Computed values

1. Ga₂AlMo₃Sb₃ [Fmm2, orthorhombic], (100) biaxial strain, ε = -0.8%: WC density of states within about 0.2 eV of the Fermi level 0.149 states/eV per atom
2. Ni₂Y₂Te [P6̄m2, hexagonal]: DFT (r2SCAN) lattice constant a 4.025 Å, lattice constant c 7.921 Å, density 6.318 g/cm³, mean distance to the nearest neighbour 2.740 Å
3. ordered In₀.₅Ga₀.₅Se [P3m1, trigonal], shear strain of +3% between the [112̄0] and [0001] directions: PET-OMat-S+D3(BJ) (machine-learned potential) (remark: without LO-TO splitting) top optical phonon 261 cm⁻¹
4. moganite (SiO₂): rigid-ion Morse (force field) (remark: doubtful) volume 12 Å³ per atom [lab value: volume 12.67 Å³/atom (298 K, diffraction)]
5. zinc-blende GaN [F-43m], -0.8% biaxial strain in the (001) plane: GFN1-xTB (tight binding) volume 13 Å³ per atom [lab value: unstrained GaN (P63mc): volume 11.52 Å³/atom (diffraction)]
6. SrBa₂Cl₆ [P6̄2m, hexagonal]: DFT (r2SCAN) static permittivity 10
7. ordered PbGe₀.₅Sn₀.₅ [Pmm2, orthorhombic], pressure: 3 GPa: mBEEF density of states within about 0.2 eV of the Fermi level 0.206 states/eV per atom
8. L12 Rh₃Ti, [001] axis strained uniaxially by +3%: DFT (PBEsol) (remark: without LO-TO splitting) top optical phonon 220 cm⁻¹
9. WHfSi [Ima2, orthorhombic]: DFT (r2SCAN) lattice constant a 5.066 Å, lattice constant b 6.251 Å, lattice constant c 6.145 Å, density 13.32 g/cm³, mean distance to the nearest neighbour 2.600 Å
10. NaKS [Pnma, orthorhombic]: SCAN+rVV10 (remark: doubtful: it includes the strain energy of another functional's geometry) energy of formation -1.0 eV per atom
11. CuAuRb₂Te₂ [P6̄m2, hexagonal], in the K₂AuCuTe₂ lattice: hybrid DFT (HSE06) theoretical band gap 0.5 eV
12. In3Al2P3As2 [R3m], at 6 GPa: DFT (PBEsol) volume 23 Å³ per atom
13. Cu3Au-type InPt₃: PET-OMAD-S (machine-learned potential) volume 16 Å³ per atom [lab value: volume 15.86 Å³/atom (diffraction)]
14. Cu₂AuHg₅ [I4/mmm, tetragonal]: MACE-MPA-0 (machine-learned potential) shear modulus (Hill average) 4.83 GPa, Young's modulus (Hill average) 14.16 GPa, highest zone-centre vibration of the computed cell 128.4 cm⁻¹, Poisson's ratio (Hill average) 0.467, longitudinal speed of sound in a polycrystal 2.344 km/s, transverse speed of sound in a polycrystal 0.587 km/s
15. Ni₆Pt₂PdMn₃ [C2/m, monoclinic]: HSE03 volume 14 Å³ per atom
16. AgYS₂ [C2/m, monoclinic]: DFT (r2SCAN) mean electron mass 0.81 electron masses
17. Al₂Y [P6/mmm, hexagonal], (0001) biaxial strain, ε = -1%: MACE-MPA-0 (machine-learned potential) (remark: without LO-TO splitting) top optical phonon 361 cm⁻¹
18. Li4SrAs2 [R-3m]: hybrid DFT (HSE06) energy of formation -1.0 eV per atom
19. InCs₃Cl₆ [R3̄, rhombohedral]: DFT (r2SCAN) mean electron mass 0.68 electron masses
20. SrSiO₃ [Pm3̄m, cubic], [110] axis strained uniaxially by -1.5%: rigid-ion Morse (force field) volume 10 Å³ per atom [lab value: unstrained SrSiO3 (C2/c): volume 14.87 Å³/atom (293 K, diffraction)]
21. TiCs₂F₄Cl₂ [C2/m, monoclinic], (001) biaxial strain, ε = -0.8%: DSH theoretical band gap 8.1 eV
22. BaLa2SnO6 [R3], -3% uniaxial strain along [0001]: DFT (PBEsol) (remark: without LO-TO splitting) top optical phonon 559 cm⁻¹
23. CaMnBrCl5 [P1]: rVV10 net moment 0.4 μB per atom
24. SnHf₂SSe₅ [Cm, monoclinic]: rev-vdW-DF2 (remark: doubtful: it includes the strain energy of another functional's geometry) energy of formation -1.0 eV per atom
25. K2LiGaF6 [Fm-3m]: WC theoretical smallest direct gap 6.482 eV
26. AuCa₂P [Fm3̄m, cubic]: DFT (r2SCAN) volume 23 Å³ per atom
27. BiIrTi₆ [Pm3̄, cubic], (001) biaxial strain, ε = +0.5%: PET-OMat-S (machine-learned potential) energy relative to the unstrained cell 0.664 meV/atom, mean in-plane stress, positive in tension 1.188 GPa
28. Bi₂Pt₂Pd [R3̄m, rhombohedral]: MS1 density of states within about 0.2 eV of the Fermi level 0.409 states/eV per atom
29. BaSi₂ [P6/mmm, hexagonal], [112̄0] axis strained uniaxially by -1%: BEEF-vdW theoretical band gap 0.0 eV [lab value: unstrained BaSi2 (orthorhombic BaSi2 type, Pnma): band gap 1.3 eV (300 K, indirect)]
30. Na6AgAuO2 [P-6m2]: DFT (PBEsol) volume 22 Å³ per atom
31. VTa₂C₃ [P4/nmm, tetragonal]: hybrid DFT (HSE06) bulk modulus 335 GPa
32. PtLuP [Amm2, orthorhombic]: hybrid DFT (HSE06) theoretical band gap 0.0 eV